Calculated properties

With AM05, we obtain for NbZrN (P4/nmm) a D(E) averaged from about 0.2 eV below to about 0.2 eV above E<sub>F</sub> of 0.691 states/eV per atom.

When unstrained AgBC4N4 (P-43m) is measured, a = 5.732 Å (single crystal, single-crystal X-ray diffraction). When unstrained AgBC4N4 (cubic, P-43m) is measured, the density is 1.964 g/cm³ (X-ray density). Calculations on AgBC<sub>4</sub>N<sub>4</sub> (No. 215) (uniaxial strain ∥ [111]: +2.25%) with r2SCAN meta-GGA yield a cell parameter a of 5.747 Å, a mass density of 1.950 g/cc, a mean distance to the closest neighbouring atom of 1.301 Å, a shortest center-to-vertex distance in the N coordination polyhedron of 1.151 Å, a maximum first-shell bond length around nitrogen of 1.151 Å and a mean strain normal to the load axis of -1.043 %.